{"formula": "Sr5Se4Te", "sg": "Immm", "case": "+3.6% [001] uniaxial strain", "xc": "optB88-vdW", "volume [Å³/atom]": 32.5}
{"formula": "Cr3MnAl2", "sg": "P4mm", "xc": "DFT-r2SCAN", "density [g/cm³]": 6.074, "mean distance to the nearest neighbour [Å]": 2.424, "lattice constant a [Å]": 2.887, "lattice constant c [Å]": 8.686, "mean distance from the Al site to its 14 nearest neighbours [Å]": 2.698}
{"formula": "ScPdAg4", "sg": "F-43m", "xc": "vdW-DF2", "volume [Å³/atom]": 20.4}
{"formula": "BaMgS2", "sg": "Cmcm", "xc": "DFT-r2SCAN", "formation energy [eV/atom]": -2.04}
{"formula": "BaIn2Ga2", "sg": "I4/mmm", "case": "under an applied pressure of 4 GPa", "xc": "DFT-r2SCAN", "lattice constant a [Å]": 4.670, "lattice constant c [Å]": 11.06, "density [g/cm³]": 6.973, "mean distance to the nearest neighbour [Å]": 2.812, "shortest distance from Ba to its first shell of neighbours [Å]": 3.527, "longest distance from Ba to its first shell of neighbours [Å]": 3.619}
{"formula": "AcAgOTe", "sg": "P4/nmm", "xc": "DFT-HSE06", "computed band gap [eV]": 2.15}
{"formula": "silver aluminum sulfide", "sg": "R-3m", "case": "-1.2% [1-100] uniaxial strain", "xc": "r2SCAN50", "computed band gap [eV]": 5.05, "measured": "unstrained AgAlS2 (I-42d): band gap 3.13 eV (single crystal, room-temperature gap)"}
{"formula": "RuGe2", "sg": "C2/m", "case": "under an applied pressure of 15 GPa", "xc": "PET-OMAD-S (machine-learned potential)", "volume [Å³/atom]": 14.1}
{"formula": "Ti2Al2CN", "sg": "Imm2", "xc": "DFT-PBEsol", "density of states within about 0.2 eV of the Fermi level [states/eV per atom]": 0.480, "shear modulus (Hill average) [GPa]": 95.26, "Young's modulus (Hill average) [GPa]": 239.0, "Drude plasma energy (mean over directions) [eV]": 3.649, "resistivity times mean free path, ρλ (mean over directions) [10⁻¹⁶ Ω m²]": 14.93, "Poisson's ratio (Hill average)": 0.255}
{"formula": "Li2SiS3", "sg": "Cc", "xc": "DFT-PBEsol", "lowest optical phonon at the zone centre (negative if imaginary) [cm⁻¹]": 90.57, "mean electronic relative permittivity": 4.471, "long-wavelength refractive index (mean over directions)": 2.114}
{"formula": "ScHfO", "sg": "P4/nmm", "xc": "DFT-r2SCAN", "remark": "doubtful: two programs disagree under PBEsol", "lattice constant c [Å]": 9.083, "mean distance from the Hf site to its first shell of neighbours [Å]": 2.468}
{"formula": "TaNb3P4", "sg": "Cm", "xc": "DFT (LDA)", "computed band gap [eV]": 0.00}
{"formula": "Al4InP3Se3", "sg": "Pmm2", "case": "fixed Al4GaP3Se3 cell", "xc": "DFT-PBEsol", "lowest optical phonon at the zone centre (negative if imaginary) [cm⁻¹]": 42.50}
{"formula": "AgSeO3", "sg": "P21/m", "case": "+3% biaxial strain in the (001) plane", "xc": "DFT-r2SCAN", "computed smallest direct gap [eV]": 0.978}
{"formula": "In4AlGaP2As4", "sg": "Cm", "case": "+0.75% equibiaxial strain in (001)", "xc": "PET-MAD-S 1.6+D3(BJ) (machine-learned potential)", "remark": "without LO-TO splitting", "highest zone-center phonon frequency [cm-1]": 356}
{"formula": "Zr2VMo3N6", "sg": "P312", "xc": "PET-OMat-S (machine-learned potential)", "remark": "without LO-TO splitting", "highest zone-center phonon frequency [cm-1]": 650}
{"formula": "In4GaP5", "sg": "I-4", "xc": "MACE-MPA-0 (machine-learned potential)", "bulk modulus [GPa]": 71}
{"formula": "CdMg2Cu2", "sg": "I4/mmm", "xc": "optB88-vdW", "lowest optical phonon at the zone centre (negative if imaginary) [cm⁻¹]": 66.11}
{"formula": "Ti2W3", "sg": "R-3m", "case": "+3% equibiaxial strain in (0001)", "xc": "DFT-r2SCAN", "strain normal to the (0001) plane [%]": -3.046}
{"formula": "Nb8NiRu3", "sg": "C2/m", "xc": "SG4", "density of states within about 0.4 eV of the Fermi level [states/eV per atom]": 0.978}
{"formula": "MgHfNiPd", "sg": "Cmm2", "xc": "SOGGA", "formation energy [eV/atom]": -0.49}
{"formula": "BaAg2Ge2", "sg": "I4/mmm", "xc": "DFT-PBEsol", "resistivity from phonons at 300 K (in the basal plane) [μΩ cm]": 19.77, "resistivity from phonons at 300 K (along c) [μΩ cm]": 9.952, "electron-phonon coupling constant λ": 0.365, "electrons' mean free path at 300 K [nm]": 10.26}
{"formula": "Hf3Ti3In2", "sg": "C222", "xc": "WC", "remark": "doubtful: the average over energy may be far from the value at the Fermi level itself, and can even change the other way", "density of states within about 0.4 eV of the Fermi level [states/eV per atom]": 1.004}
{"formula": "AlSBr", "sg": "C2/m", "case": "fixed AlSCl cell", "xc": "DD-r2SCANH", "computed smallest direct gap [eV]": 5.301}
{"formula": "CsRbH2Cl4", "sg": "I422", "xc": "evGW0@r2SCAN", "computed smallest direct gap [eV]": 8.564}
{"formula": "TiTa2V3N6", "sg": "P3m1", "xc": "PET-OMat-S (machine-learned potential)", "shear modulus (Hill average) [GPa]": 224.4, "Young's modulus (Hill average) [GPa]": 545.6, "elastic constant C11 [GPa]": 618.4, "elastic constant C12 [GPa]": 151.6, "elastic constant C13 [GPa]": 145.8, "elastic constant C33 [GPa]": 769.7}
{"formula": "BaSn2", "sg": "P6_3/mmc", "xc": "TM", "density of states within about 0.4 eV of the Fermi level [states/eV per atom]": 0.347}
{"formula": "Ba3Ti2O7", "sg": "I4/mmm", "xc": "DFT-HSE06", "formation energy [eV/atom]": -3.20}
{"formula": "CdSnS2", "sg": "C2/m", "case": "-1.2% biaxial strain in the (001) plane", "xc": "DFT-PBEsol", "lowest optical phonon at the zone centre (negative if imaginary) [cm⁻¹]": 71.18}
{"formula": "RbNaMg2As2", "sg": "P4mm", "xc": "DFT (LDA)", "formation energy [eV/atom]": -0.65}
{"formula": "Al2CO", "sg": "R-3m", "case": "at 12 GPa", "xc": "PET-OMAD-S+D3(BJ) (machine-learned potential)", "volume [Å³/atom]": 9.2}
{"formula": "SnSi2Ge3", "sg": "I-4m2", "case": "uniaxially strained by +2% along [001], zero transverse strain", "xc": "DFT-r2SCAN", "energy relative to the unstrained cell [meV/atom]": 3.420, "uniaxial stress, positive in tension [GPa]": 2.474}